DFT results

With PBEsol+DMFT, we obtain for tetragonal Co1 Fe1 Ir1 Ti3 [I4/mmm] a largest persistent d-electron local moment in the paramagnet of 0.802 Bohr magnetons, a largest instantaneous d-shell magnetic moment of 1.766 Bohr magnetons and a quasiparticle mass enhancement of 1.968.
Calculations on monoclinic Al1 Ga2 In1 S6 (001) [C2/c] (12.4 Å thick film) with PBEsol yield an electron affinity of 4.85 eV.
With HSE06, we obtain for tellurium replacing sulfur in tetragonal K2 Na2 S1 Se1 [P4mm] (1-in-4 replacement) (remark: doubtful: it includes the strain energy of another functional's geometry) a substitutional energy of 0.25 eV.
With SG4, we obtain for lead replacing tin (next to 3 S and 3 Se) in trigonal Nb1 S8 Se2 Sn4 [P-3m1] (1-in-16 replacement) a N(E) within ~0.4 eV of E_F of 0.205 states/eV per atom.
Calculations on inverse Heusler Fe2CoAl with PBEsol+DMFT yield a largest persistent d-electron local moment in the paramagnet of 2.327 Bohr magnetons and a largest instantaneous d-shell magnetic moment of 2.611 Bohr magnetons.
Calculations on monoclinic Ag6 Mn2 Pd3 [C2/m] with HSE06 (remark: doubtful: it includes the strain energy of another functional's geometry) yield a formation energy from the elements of -0.20 eV per atom.
Calculations on a neutral iridium vacancy defect in trigonal Ir1 La1 Sr1 [P3m1] (27-atom host supercell, chemical potentials taken from the elemental phases) with PET-MAD-S 1.6 (machine-learned potential) yield a defect formation enthalpy ΔH_f of 0.72 eV.
Calculations on HfZrS3Se [C2/m] with MACE-MPA-0+D3(BJ) (machine-learned potential) yield a volume of 22.3 A^3/atom.
Calculations on gallium replacing zinc in tetragonal Ba1 Se2 Zn1 [P42/m] (1-in-8 replacement) with r²SCAN yield a substitutional energy of 1.55 eV.
Calculations on cubic Ga2 N1 Ni6 [Fm-3m] with RPA@r²SCAN yield a formation energy from the elements of -0.21 eV per atom.
With SevenNet-l3i5 (machine-learned potential), we obtain for a neutral Co-on-Ru antisite (site 2 of 3) in Sc6Ru5Co [Immm] (24-atom cell, from the pure elements) a defect formation enthalpy ΔH_f of 0.17 eV.
With HSE12s, we obtain for neutral vanadium on the chromium site in cubic Al1 Cr4 V1 [F-43m] (24 atoms/cell) a N(E) within ~0.4 eV of E_F of 0.408 states/eV per atom.
With HSE06, we obtain for titanium replacing vanadium in triclinic Bi1 Mn1 O5 V1 [P1] (1-in-4 replacement) a cell parameter a of 5.327 Å, a lattice parameter b of 7.051 Å, a unit-cell parameter c of 7.055 Å, an average bond length at the dopant site (4 nearest neighbors) of 1.810 Å and a per-atom volume change ΔV/V_0 of -0.035 %.
Calculations on YHg3 [P63/mmc] with r²SCAN+SOC yield a calculated VBM–CBM gap of 0.00 eV. When it is measured, the band gap is 0 eV (a metal, no gap).
With r²SCAN, we obtain for tetragonal As2 Co1 Rh1 Sr1 (100) [I-4m2] (3.9 Å thick film) a net spin moment of 0.35 Bohr magnetons per atom.
Calculations on neutral nickel on the cobalt site (site 1 of 2) in monoclinic Co3 Cu1 Ni4 [P2/m] (32 atoms/cell) with r²SCAN yield a mean outward relaxation of the nearest neighbours around the defect of 0.002 Å and a maximum displacement of a host atom from its unrelaxed position of 0.017 Å.
Calculations on the (110) surface of MgIrRhAl [F-43m] (4.3 Å film) with r²SCAN yield a calculated VBM–CBM gap of 0.00 eV.
Calculations on Cd substituting for Ti in Ruddlesden-Popper Sr2TiO4 [I4/mmm] (1 in 5) with PBEsol yield a net magnetic moment of the simulation cell (spin only) of 2 Bohr magnetons and a maximum local spin moment of 0.292 Bohr magnetons.
With HISS, we obtain for monoclinic Ba3 Ir1 O6 (010) [C2/m] (6.0 Å thick film) (remark: not the ground state) an electron affinity of 2.33 eV.
Calculations on hexagonal Ga1 O2 Pd1 [P63/mmc] with SevenNet-0 (machine-learned potential) yield a C44 of 39.18 GPa and a Hill-averaged Poisson ratio of 0.338.
Calculations on tin replacing indium (site 1 of 3) in tetragonal In6 Pd1 [P4/mmm] (1-in-24 replacement) with PBEsol yield a substitutional energy of 0.09 eV.
Calculations on Zr2VGe6 [C222] with PBEsol yield a formation energy from the elements of -0.48 eV per atom.
With PBEsol+D3(BJ), we obtain for trigonal Cd6 S1 Te5 [P3m1] a calculated widest band gap in the vicinity of the Fermi level of 0.377 eV and a calculated HOMO-LUMO gap of 0.377 eV.
Calculations on a neutral Li vacancy in FrLiMgTe2 [I-4m2] (25-atom cell) with PBEsol (remark: doubtful: the moment doesn't fit the electron count, so bands are partly filled on this k-mesh) yield a net magnetic moment of the simulation cell (spin only) of 0.809 Bohr magnetons and a maximum local spin moment of 0.073 Bohr magnetons.
Calculations on monoclinic O1 S1 Se6 Si4 [Cm] with HSE06+D3 yield an effective mass of electrons of 0.92 mₑ.
With r²SCAN, we obtain for orthorhombic Al2 Ba1 Sr1 (110) [Cmcm] (8.8 Å thick film) a N(E) within ~0.2 eV of E_F of 1.078 states/eV per atom.
Calculations on cubic Mo1 Nb2 V1 (110) [Fm-3m] (8.9 Å thick film) with PBEsol yield a surface energy σ of 2.59 J m-2.
Calculations on a neutral Ru-on-Si antisite (next to 3 Ru and 6 Ta) in TaRuSi [P21/m] (36-atom cell, from the pure elements) with r²SCAN yield a defect formation enthalpy ΔH_f of 2.60 eV.
Calculations on the (010) surface of Ag2SnSe3 [Cmc21] (7.3 Å film) with HSE06 yield a calculated VBM–CBM gap of 1.63 eV. Experimentally, bulk Ag2SnSe3 (phase not stated) has a band gap of 0.81 eV (293 K, photoelectric gap, photoconductivity).
With HSE06, we obtain for tetragonal Al2 Sc2 Zn1 (100) [P4/mbm] (13.1 Å thick film) a vacuum work function of 3.50 eV.
Calculations on aluminum replacing indium (next to 6 Au and 4 Cu) in tetragonal Au3 Cu1 In2 [P4mm] (1-in-8 replacement) with PBEsol yield a substitutional energy of -0.59 eV.
With EV93, we obtain for La2Ni2Ga [C2/c] a N(E) within ~0.2 eV of E_F of 0.718 states/eV per atom.